K2Ag2PuSe4 (C2/m) by r2SCAN+rVV10 => splitting between the top valence band and the next same-spin band 0.01 eV
SrAl2SnSi (P3m1) by DFT-r2SCAN => ωp 2.00 eV, r.m.s. Fermi speed 5.00 ×10⁵ m/s, ρ0λ product 64.7 ×10⁻¹⁶ Ω m², lowest plasma frequency ωp 1.12 eV, maximum plasma frequency 2.32 eV, ρλ along the most favorable axis 50.3 ×10⁻¹⁶ Ω m²
AlAsTe (Pca21) by DFT-r2SCAN => conduction-band effective mass 0.28 m_0
MnPd7Te2 (I4/mmm) by DFT-r2SCAN => average Mn Bader charge 0.96 e, average Pd Bader charge -0.22 e, average Te Bader charge 0.28 e
Lu2Co3Ga9 (Cmcm) by DFT-r2SCAN => electric field gradient Vzz at Lu 0.66 ×10²¹ V/m², asymmetry parameter of the electric field gradient at Lu 0.09, absolute value of eQV_zz/h at the lutetium nucleus 55.6 MHz, highest pure quadrupole resonance frequency of lutetium 11.9 MHz
YRhBN (P4/nmm) by DFT-r2SCAN => ε1 at 633 nm 4.9, imaginary part of the relative permittivity at 633 nm 11
C15H18N2O4S (P-1) by r2SCAN+rVV10 => hole effective mass at 11° from the c axis 12 m_0, hole effective mass at 16° from the normal to the ac plane 28 m_0
LiICl6 (C2/m) by r2SCAN shifted to the HSE06 gap + SOC => static refractive index n(0) 2.33, high-frequency dielectric constant 5.41, real part of the complex refractive index at 589 nm 2.61, long-wavelength refractive-index anisotropy 0.072, refractive-index anisotropy at 589 nm 0.076, Abbe number Vd 4.2
Ni3AsS (Pmc2_1) by DFT-r2SCAN => Im ε_inter at ħω = 0.5 eV 61, Im ε_inter at ħω = 0.75 eV 49, Im ε_inter at ħω = 1 eV 38, Im ε_inter at ħω = 1.25 eV 25, Im ε_inter at ħω = 1.5 eV 25, Im ε_inter at ħω = 2 eV 19
CsBaNbSe4 (P2_1/m) by r2SCAN+rVV10 shifted to the HSE06 gap => calculated excess of the optical onset over the energy gap 0.18 eV, E_onset (direct absorption, α = 10/μm) 2.99 eV, direct optical absorption coefficient α at λ = 589 nm 0.00 per μm, maximum theoretical PV efficiency for a 0.5-micrometer-thick absorber (direct absorption only) 8.0 %
K4ZnPu3O12 (Im-3m) by r2SCAN+U => mean atomic volume 14.7 Å^3/atom
Tl2CdSnBr6 (R3) by r2SCAN+rVV10 => first-neighbor distance r(Cd–Br) 2.74 Å, first-neighbor distance r(Sn–Br) 2.91 Å, first-neighbor distance r(Tl–Br) 3.29 Å
kyawthuite (BiSbO4) by DFT-r2SCAN => energy separation ΔE to the next valence band 0.40 eV
YAg2Sn3Se6 (C2/m), 119Sn Mössbauer spectrum by r2SCAN+rVV10 => average isomer shift relative to CaSnO3 or SnO2 3.58 mm/s
CuMg2AlSe4 (I-42m) by DFT-r2SCAN => electric field gradient Vzz at Cu 1.81 ×10²¹ V/m², asymmetry parameter of the electric field gradient at Cu 0.00, absolute value of eQV_zz/h at the copper nucleus 9.62 MHz, highest pure quadrupole resonance frequency of copper 4.81 MHz, electric field gradient Vzz at Mg -0.36 ×10²¹ V/m², asymmetry parameter of the electric field gradient at Mg 0.00
CsGdMnSe3 (Cmcm) by r2SCAN+rVV10 => mean atomic volume 30.6 Å^3/atom; vs measured: volume 30.98 Å³/atom (153 K, diffraction)
Tl3FeF6 (P2_1/c) by r2SCAN+U => mean Bader atomic volume of thallium 28.4 Å3, mean Bader atomic volume of iron 7.2 Å3, mean Bader atomic volume of fluorine 14.7 Å3
Sr2Pt4BiSb3 (P-4m2), 121Sb Mössbauer spectroscopy by DFT-r2SCAN => average Mössbauer isomer shift (IS) referenced to InSb 0.95 mm/s
Y3Rh8Pd (R3m) by DFT-r2SCAN => ωp 3.64 eV, r.m.s. Fermi speed 3.08 ×10⁵ m/s, ρ0λ product 12.8 ×10⁻¹⁶ Ω m², lowest plasma frequency ωp 3.43 eV, maximum plasma frequency 3.74 eV, ρλ along the most favorable axis 12.3 ×10⁻¹⁶ Ω m²
ordered LiMg0.5Cd0.5As (P-4m2) by DFT-r2SCAN => calculated minimum vertical gap between the valence and conduction bands 1.34 eV
AcB12H12 (P31c) by DFT-r2SCAN => first-neighbor distance r(B–H) 1.20 Å, first-neighbor distance r(Ac–H) 2.59 Å
Ta3SBr6Cl (P3m1) by r2SCAN+rVV10 => electron occupation of the 3p subshell per chlorine atom 5.4, band center ε_3p − E_VBM of occupied Cl states -4.51 eV
Ti4AgN2 (Cmcm) by DFT-r2SCAN => T_vis of a 10 nm film 27 %, width of the hyperbolic frequency range 0.00 eV, average interband contribution to Im(ε) in the 800–2500 nm range 41
Y5CS5 (C2/m) by DFT-r2SCAN => ωp 2.91 eV, r.m.s. Fermi speed 6.04 ×10⁵ m/s, ρ0λ product 35.7 ×10⁻¹⁶ Ω m², lowest plasma frequency ωp 2.63 eV, maximum plasma frequency 3.29 eV, ρλ along the most favorable axis 28.5 ×10⁻¹⁶ Ω m²
C2H4AgN5O5 (Cc) by r2SCAN + SOC => valence-band spin splitting 27 meV, conduction-band spin splitting 4 meV
Rh2TaSn (I4/mmm) by DFT-r2SCAN => electron occupation of the 5p subshell per tin atom 2.8, mean energy of the filled tin 5p states measured from the Fermi level -4.58 eV
Na3PtH4 (Cmcm) by DFT-r2SCAN => density of states at the Fermi level with spin-orbit coupling 0.10 per eV per atom, cohesive energy with SOC 2.60 eV/atom
IrPt2Ge4 (C2/m) by DFT-r2SCAN => elastic tensor component C44 67.9 GPa, elastic tensor component C55 91.0 GPa, elastic tensor component C66 86.3 GPa, elastic tensor component C15 -25.6 GPa, elastic tensor component C25 6.9 GPa, elastic tensor component C35 3.1 GPa
ZrPd5P (P4/mmm) by DFT-r2SCAN => Im ε_inter at ħω = 0.5 eV 24, Im ε_inter at ħω = 0.75 eV 24, Im ε_inter at ħω = 1 eV 25, Im ε_inter at ħω = 1.25 eV 29, Im ε_inter at ħω = 1.5 eV 33, Im ε_inter at ħω = 2 eV 28
SrW4O12 (Im-3m) by r2SCAN+U => net spin magnetic moment including spin–orbit interaction 0.00 μB per formula unit
C7H13N3O3 (P-1) by r2SCAN+rVV10 shifted to the HSE06 gap => E_onset (direct absorption, α = 1/μm) 6.32 eV, calculated excess of the optical onset over the energy gap 0.03 eV, E_onset (direct absorption, α = 10/μm) 6.36 eV, direct optical absorption coefficient α at λ = 589 nm 0.00 per μm, maximum theoretical PV efficiency for a 0.5-micrometer-thick absorber (direct absorption only) 0.0 %
MnSb2O6Te (C2/c) by r2SCAN+U => absolute value of eQV_zz/h at the antimony nucleus 464 MHz, highest pure quadrupole resonance frequency of antimony 139 MHz, electric field gradient Vzz at Te -54.2 ×10²¹ V/m², asymmetry parameter of the electric field gradient at Te 0.65